Calculated properties

Ti$_3$Cu$_4$ [I4/mmm, No. 139] was studied in r2SCAN, where its modulus of elasticity in shear equals 68 GPa and its Young's modulus (Y) equals 177 GPa.
VCr [Pm$\bar{3}$m, No. 221] was studied in PBEsol, where its enthalpy of formation equals -0.09 eV per atom.
NaSCN [Pnma, No. 62] was studied in r2SCAN+rVV10, where its crystal density equals 1.87 g/cc, its energy relative to competing phases equals 65 meV/atom and its cohesive energy equals 4.63 eV per atom. Experiment gives NaSCN (Pnma) a density of 1.73 g/cm³ (rhombic, 293 K).
PbMg$_3$Ga$_8$Sn$_4$N$_{16}$ (101) [I$\bar{4}$m2, No. 119] was studied in r2SCAN (remark: may be polar), where its γ$_{surf}$ equals 1.46 J m-2.
Sc$_2$SbTe [P6$_3$/mmc, No. 194] was studied in r2SCAN+rVV10, where its surface energy for the energetically favored orientation and termination equals 0.88 J m-2 and its Φ (lowest-energy face, lowest-energy termination) equals 3.93 eV.
BaIn$_2$O$_4$ [Pnma, No. 62] was studied in HSE06, where its calculated minimum direct band gap equals 3.49 eV. Experiment gives BaIn2O4 (monoclinic, P21/c) a band gap of 2.8 eV (powder, diffuse reflectance).
Within r2SCAN+rVV10, TiTaSe [P4/nmm, No. 129] is found to have a crystal density of 9.17 g/cc, an energy relative to competing phases of 339 meV/atom, a cohesive energy of 5.86 eV per atom and a N(E$_F$) of 0.52 per eV per atom.
The (211) surface of rock-salt InSe [Fm-3m] was studied in RPBE, where its γ$_{surf}$ equals 0.04 J m-2.
Within r2SCAN, the (001) surface of K2SrTa2O7 [I4/mmm] is found to have an ionization potential of 4.19 eV.
HfTaB$_2$ (111) [Amm2, No. 38] was studied in r2SCAN, where its γ$_{surf}$ equals 3.07 J m-2.
The (112) surface of Sc5Ga2Sb [Cmcm] was studied in r2SCAN+rVV10, where its γ$_{surf}$ equals 1.43 J m-2.
The (110) surface of Pd2B [Pnnm] was studied in RPBE, where its energy of nitrogen adsorption with the revised Perdew–Burke–Ernzerhof (RPBE) functional equals 0.84 eV.
maricite NaNiPO4 [Pnma] was studied in r2SCAN+U, where its modulus of elasticity in shear equals 50 GPa and its Young's modulus (Y) equals 130 GPa.
NbBO4 [I41/amd] was studied in PBEsol, where its magnetic moment per atom equals 0.00 Bohr magnetons per atom.
Within r2SCAN, Ni$_5$Zn [Cmmm, No. 65] is found to have a K$_0$ of 198 GPa.
The (0001) surface of In3BiTe [P3m1] was studied in RPBE (remark: relaxed again to a volume 12% larger than its try's), where its energy of hydrogen adsorption with the revised Perdew–Burke–Ernzerhof (RPBE) functional equals 0.70 eV.
Within r2SCANh, sillenite Bi$_{12}$GeO$_{20}$ is found to have an enthalpy of formation of -1.33 eV per atom.
ordered Tl$_6$Mg$_{0.75}$Cd$_{0.25}$Cl$_8$ [Pm$\bar{3}$m, No. 221] was studied in HSEsol, where its magnetic moment per atom equals 0.00 Bohr magnetons per atom.
Al15BiAg16Se8S24 [P1] was studied in r2SCANh, where its enthalpy of formation equals -0.86 eV per atom.
Ba3GaN3 [P63/m] was studied in r2SCAN+rVV10, where its crystal density equals 5.54 g/cc, its energy relative to competing phases equals -4 meV/atom and its cohesive energy equals 4.20 eV per atom.
Th$_3$AsN$_3$ [R$\bar{3}$, No. 148] was studied in r2SCAN, where its modulus of elasticity in shear equals 50 GPa and its Young's modulus (Y) equals 129 GPa.
Within r2SCAN+rVV10, the (001) surface of Ag2In2Se3S [C2] is found to have a γ$_{surf}$ of 0.49 J m-2.
ZnRh$_2$O$_4$ spinel was studied in DD-r2SCANH with spin-orbit coupling, where its calculated energy gap equals 2.83 eV. Experiment gives it a band gap of 2.2 eV (spinel, approximate).
Within r2SCAN, LaBiMg$_4$O$_8$ [P222$_1$, No. 17] (no spin) is found to have a crystal density of 5.26 g/cc and a cohesive energy of 5.03 eV per atom.
The (013) surface of Ca2CuAg [Amm2] (slab: large) was studied in RPBE, where its energy of hydrogen adsorption with the revised Perdew–Burke–Ernzerhof (RPBE) functional equals -0.499 eV.
Within band alignment (HSE06, as a correction to r2SCAN+rVV10), CuAu-I Ga$_{0.5}$Al$_{0.5}$As (100) (against: water) is found to have a height of the HSE06 conduction band edge above the water reduction level at pH 7 of 0.36 eV, an OER driving force of photogenerated holes at pH 7 from HSE06 of 0.29 eV and a HSE06 limiting driving force for water splitting at pH 7 on the most stable surface of 0.29 eV.
DyPdCd$_2$ [Cmcm, No. 63] was studied in r2SCAN, where its volume per atom equals 21.4 Å^3/atom.
Within r2SCAN, MnIr$_8$ [I4/mmm, No. 139] is found to have a signed spin polarisation of the current (majority +, minority −) of -3 %, a min. plasma freq. over all directions of 5.62 eV, an ω$_p$ (maximum over directions) of 5.87 eV, a ρλ product of 8.2 10⁻¹⁶ Ω m², a ρ × λ (best axis) of 7.5 10⁻¹⁶ Ω m² and a resistivity–mean free path product along the least favorable axis of 8.5 10⁻¹⁶ Ω m².
Within HSE06, MgCd3S4 [P-43m] is found to have a calculated minimum direct band gap of 2.70 eV.
Na2Mn2C12O12·2H2O [P21/c] was studied in r2SCAN, where its magnetic moment per atom equals 0.00 Bohr magnetons per atom.
Within r2SCAN, V$_4$C$_3$H (01$\bar{1}$5) [R$\bar{3}$m, No. 166] is found to have a vacuum work function of 3.97 eV.
Within r2SCAN+rVV10, Zr$_5$C$_3$N$_2$ [R$\bar{3}$m, No. 166] is found to have a K$_0$ of 247 GPa.